Simulation summary

C$_8$H$_{10}$INO [P-1, triclinic]; evGW@r²SCAN; calculated E$_g$ 5.6 eV
SrLaCuS3 [Cmcm], +1.6% uniaxial strain along [010], other dimensions held; PBEsol; calculated direct gap E$_g$,dir 1.509 eV [experimental value: unstrained SrLaCuS3 (alloy, Pnma): band gap = 1.86 eV (diffuse reflectance)]